crystal & symmetry & system & theory & remark & result & experimental value \\
\hline
Al5P2Sb2As & P1 & - & r2SCAN & doubtful & electron band mass 0.33 m_0 & - \\
TaMo$_2$ & Cmcm & - & PBEsol & - & near-Fermi-level density of states (DOS, window half-width ≈ 0.2 eV) 0.506 states/eV per atom; G$_{Hill}$ 109.6 GPa; VRH Young's modulus 287.9 GPa; isotropically averaged Drude plasma energy 7.380 eV; mean ρ$_0$ × λ over crystal directions 7.503 10⁻¹⁶ Ω m²; Poisson's ratio (Voigt–Reuss–Hill average) 0.314 & - \\
SrGeTeO$_6$ & P312 & - & evGW0@r²SCAN & - & computed VBM–CBM gap 6.3 eV & - \\
NbB$_4$ & P6$_3$/mmc & - & r2SCAN & - & bulk modulus B$_0$ 254 GPa & - \\
NiPd$_2$Zn & Fm$\bar{3}$m & keeping the NiAu$_2$Zn lattice & optB88-vdW & - & computed VBM–CBM gap 0.0 eV & - \\
ScPtPd$_2$ & P4/mmm & - & HISS & - & lowest Γ-point phonon frequency excluding acoustic modes (imaginary reported as negative) 125.5 cm^-1 & - \\
Mg$_5$ScPd$_3$Zn$_3$ & Imm2 & - & WC & - & near-Fermi-level density of states (DOS, window half-width ≈ 0.4 eV) 0.394 states/eV per atom & - \\
zincite (ZnO) & - & (10$\bar{1}$0)-plane biaxial strain: -2% & PBEsol & - & cell volume per atom 12 Å³/atom & unstrained ZnO (P63mc): volume 11.80 Å³/atom (diffraction) \\
CO$_2$ & Pnma & at 2 GPa & M06-2X & - & computed E$_g$ (direct) 11.24 eV & - \\
Sn$_3$Si$_5$GeC$_3$ & Cm & (001)-plane biaxial strain: -1.5% & vdW-DF2 & - & cell volume per atom 19 Å³/atom & - \\
Mo$_3$In & Pm$\bar{3}$n & - & PET-OMAD-S (machine-learned potential) & - & G$_{Hill}$ 103.3 GPa; VRH Young's modulus 268.8 GPa; elastic tensor component C$_{11}$ 416.1 GPa; elastic tensor component C$_{12}$ 129.2 GPa; elastic tensor component C$_{44}$ 82.75 GPa; Poisson's ratio (Voigt–Reuss–Hill average) 0.301 & - \\
Mo$_2$STe$_3$ & P$\bar{3}$m1 & biaxially strained by -3% in the (0001) plane, cell otherwise fixed & LDA (VWN) & - & computed VBM–CBM gap 0.0 eV & - \\